PBE0 run on TbMnO3 (terbium manganite) (Pnma) finished: ε(0) = 17.4; vs experiment: static permittivity 16.27 (single crystal, along a, 300 K, infrared reflectivity)